Task: estimate the HSE06@PBE result for anatase HfO₂.
Answer: theoretical Eg^dir 6.571 eV
In experiments on HfO2 (phase not stated), the smallest direct gap is 5.9 eV.

Task: estimate the PBE0@PBE result for ordered Ga₀.₅Al₀.₅N (P4/mmm, No. 123) (+1.6% biaxial strain in the (001) plane, other dimensions held).
Answer: theoretical Eg^dir 3.711 eV

Q: What does DFT (PBE) give for ordered Mg₀.₅Zn₀.₅Sc₂O₄ (F-43m, No. 216)?
A: The theoretical Eg^dir is 3.656 eV.

Q: What does DFT (PBE) give for SrAl2HfO6 (Imm2) (-4.5% uniaxial strain along [100])?
A: The theoretical Eg^dir is 4.111 eV.

Task: estimate the PBE0@PBE result for ZnBeO₂ (P3m1, No. 156) (-1.5% biaxial strain in the (0001) plane).
Answer: theoretical Eg^dir 4.614 eV

Q: What does PBE0 give for Mg4TiSiO8 (F-43m)?
A: The theoretical Eg^dir is 7.305 eV.

Q: What does DFT (PBEsol) give for AlGaInP₃ (P3m1, No. 156)?
A: The theoretical Eg^dir is 1.080 eV.

Q: What does hybrid DFT (HSE06) give for Sb₂S₃ (R-3m, No. 166) (+2.4% biaxial strain in the (0001) plane)?
A: The theoretical Eg^dir is 0.491 eV.
Experiment gives unstrained Sb2S3 (Pnma) a smallest direct gap of 1.72 eV (single crystal, optical absorption).

Q: What does DFT (PBE) give for ordered Mg₀.₅Zn₀.₅O (R-3m, No. 166)?
A: The theoretical Eg^dir is 2.715 eV.
As measured, Mg0.5Zn0.5O (alloy, P63mc) has a band gap of 4.5 eV (film).

Task: estimate the HSE06@PBE result for a two-dimensional crystal of WSe₂ (on the lattice of WS2).
Answer: theoretical Eg^dir 2.737 eV

Q: What does PBE+D3(BJ) give for CdI2-type ZrSe₂ (on the lattice of SnSe2)?
A: The theoretical Eg^dir is 0.799 eV.
Measurements on unstrained ZrSe2 (P-3m1) find a smallest direct gap of 1.61 eV.

Q: What does DFT (PBE) give for W3MoSe8 (P-6m2) (+3% uniaxial strain along [11-20])?
A: The theoretical Eg^dir is 1.134 eV.

Q: What does DFT (r2SCAN) give for ZnSiN₂ (R3m, No. 160) (-2.4% biaxial strain in the (0001) plane)?
A: The theoretical Eg^dir is 1.304 eV.

Task: estimate the WC result for Cs2PNO6 (Pm) (+2% biaxial strain in the (100) plane).
Answer: theoretical Eg^dir 2.948 eV

Task: estimate the HSE06@PBE result for ordered Hf₀.₇₅Zr₀.₂₅O₂ (P-4m2, No. 115).
Answer: theoretical Eg^dir 6.423 eV

Task: estimate the HSE06@PBE result for low-cristobalite AlPO₄.
Answer: theoretical Eg^dir 7.491 eV

Task: estimate the revPBE result for a two-dimensional crystal of ordered GaSe₀.₅S₀.₅.
Answer: theoretical Eg^dir 2.457 eV

Q: What does DFT (PBEsol) give for a sheet of AlGa5Se6?
A: The theoretical Eg^dir is 1.966 eV.

Q: What does DFT (PBE) give for β-Si₃N₄ (started as P63/m)?
A: The theoretical Eg^dir is 4.446 eV.
Experimentally, Si3N4 (c (cubic), Fd-3m) has a band gap of 4.8 eV.

Q: What does DFT (r2SCAN) give for SnCdSi₂O₇ (C2, No. 5)?
A: The theoretical Eg^dir is 3.822 eV.

Task: estimate the DFT (PBE) result for Al₅GaN₆ (R32, No. 155).
Answer: theoretical Eg^dir 2.756 eV

Task: estimate the vdW-DF-cx result for BiS₂ (C2/m, No. 12).
Answer: theoretical Eg^dir 1.244 eV

Q: What does hybrid DFT (HSE06) give for Cu4In3AlO8 (C2/m)?
A: The theoretical Eg^dir is 2.183 eV.

Q: What does DFT (PBE) give for PbTiCa₂O₆ (Fm-3m, No. 225)?
A: The theoretical Eg^dir is 2.008 eV.